Simulation summary

Within vdW-DF-C09, WTi₂ReS₈ [P-6m2] is found to have a theoretical bandgap energy of 0.00 eV. Within rev-vdW-DF2, NbNiSi [F-43m] is found to have a theoretical bandgap energy of 0.00 eV. Sc2GaN3 [P-3m1] was studied in DFT-PBE, where its theoretical bandgap energy equals 0.79 eV. Au₄In₃Sn [Pmm2] (-2.4% strain applied along the [001] axis) was studied in r2SCAN+rVV10, where its theoretical bandgap energy equals 0.00 eV. Within DFT-r2SCAN, MgRuPBi [R3m] is found to have a theoretical bandgap energy of 0.00 eV. Within SCAN, PZT 50/50 [I4mm] (+1% biaxial strain parallel to (001)) is found to have a theoretical bandgap energy of 2.64 eV. B20 osmium monosilicide was studied in DFT-HSE06, where its theoretical bandgap energy equals 1.14 eV. Experimentally, it has a band gap of 0.34 eV (cubic FeSi type, 300 K). SnGeO2 [P4/nmm] (-0.75% biaxial strain in the (001) plane) was studied in HSE06@PBE, where its theoretical bandgap energy equals 1.67 eV. Within GFN1-xTB (tight binding), BN [F-43m] (at 6 GPa) is found to have a theoretical bandgap energy of 9.93 eV. When BN (zincblende, F-43m) at ambient pressure is measured, the band gap is 6.4 eV (300 K, indirect). aluminum antimonide was studied in GW (G0W0@PBE), where its theoretical bandgap energy equals 1.82 eV. When it is measured, the band gap is 1.58 eV (sphalerite, 300 K, indirect). Mg3Cd5Se2Te6 [R3m] was studied in DFT (LDA), where its theoretical bandgap energy equals 0.53 eV. ordered InP₀.₅As₀.₅ [P-4m2] was studied in DFT-r2SCAN, where its theoretical bandgap energy equals 0.53 eV. SrS [Fm-3m] (on the lattice of CaS) was studied in GLLB-SC, where its theoretical bandgap energy equals 3.99 eV. In experiments on unstrained SrS (rock salt, Fm-3m), the band gap is 4.3 eV (indirect). ZrO2 [P42/nmc] was studied in HSE06@PBE, where its theoretical bandgap energy equals 6.06 eV. In the lab, ZrO2 (P42/nmc) shows a band gap of 5.78 eV (tetragonal, direct). Within mBJ, yttrium oxyorthogermanate [C2/c] (-1.2% biaxial strain parallel to (100)) is found to have a theoretical bandgap energy of 6.35 eV. barium zinc oxysulfide [Cmcm] (+3.6% biaxial strain parallel to (100)) was studied in DFT-PBEsol, where its theoretical bandgap energy equals 2.30 eV. In experiments on unstrained BaZnOS (Cmcm), the band gap is 3.9 eV (powder, diffuse reflectance). Within GW (G0W0@PBE), zinc-blende CdTe [F-43m] (-1% uniaxial strain along [111]) is found to have a theoretical bandgap energy of 1.43 eV. Experiment gives CdTe (F-43m) a band gap of 1.4 eV (p-type electrode). Li₃Al₂ [R-3m] was studied in optB88-vdW, where its theoretical bandgap energy equals 0.00 eV. alpha-germanium telluride (+2% biaxial strain parallel to (0001)) was studied in GW (G0W0@PBE), where its theoretical bandgap energy equals 0.42 eV. Measurements on unstrained GeTe (R3m) find an optical gap of 0.8 eV (crystalline, approximate absorption edge, probably Burstein-shifted above the true gap). Pd₂BiAs [P-6m2] (constrained to the Pd₂BiSb lattice) was studied in DFT-PBE, where its theoretical bandgap energy equals 0.00 eV. Al₃PAs₂ [Imm2] (-1.5% strain applied along the [010] axis) was studied in DFT-PBEsol, where its theoretical bandgap energy equals 1.23 eV. Within DFT-PBEsol, Al2Hf2O7 [C2/m] is found to have a theoretical bandgap energy of 3.43 eV. hcp rhodium metal [P6₃/mmc] (-1% strain applied along the [0001] axis) was studied in DFT-PBE, where its theoretical bandgap energy equals 0.00 eV. Measurements on unstrained Rh (Fm-3m) find a band gap of 0 eV (a metal, no gap). Within DFT-PBEsol, BaCuGaP₂ [I-4m2] is found to have a theoretical bandgap energy of 0.00 eV. MgCd₂Zn₅Te₈ [P3m1] was studied in HSEsol, where its theoretical bandgap energy equals 1.60 eV. ScGa2AlO6 [R3] was studied in HSE03, where its theoretical bandgap energy equals 5.55 eV. Mg₂GeSiO₆ [Cc] was studied in RPBE, where its theoretical bandgap energy equals 3.78 eV. ScIn₂GaN₄ [P3m1] (+2.4% biaxial strain parallel to (0001)) was studied in GW (G0W0@PBEsol), where its theoretical bandgap energy equals 1.30 eV. Within DFT-PBE, Ti₂W₂NiCu₃ [I4mm] is found to have a theoretical bandgap energy of 0.00 eV. Within HSE06@PBE, HfGeO4 [P-4m2] is found to have a theoretical bandgap energy of 2.59 eV. cubic barium zirconate (under biaxial strain of +1.6% in the (110) plane, other dimensions fixed) was studied in HSE06@PBE, where its theoretical bandgap energy equals 4.81 eV. When unstrained BaZrO3 (perovskite, Pm-3m) is measured, the band gap is 5.0 eV (powder, optical spectroscopy). Within DFT-r2SCAN, Al5NP2As2 [R3m] is found to have a theoretical bandgap energy of 0.42 eV.